Simulation summary

- cubic RbCdF3 [Pm-3m]: DFT-r2SCAN cell volume per atom 17.2 A^3/atom
- trigonal SiAs₄Te₇ [No. 164]: r2SCAN+rVV10 cell volume per atom 27.4 A^3/atom
- BaZn2O3 [Immm]: DFT-r2SCAN cell volume per atom 13.3 A^3/atom
- X2-LSO [No. 15]: DFT-r2SCAN cell volume per atom 12.8 A^3/atom; vs expt.: volume 12.84 Å³/atom (293 K, diffraction)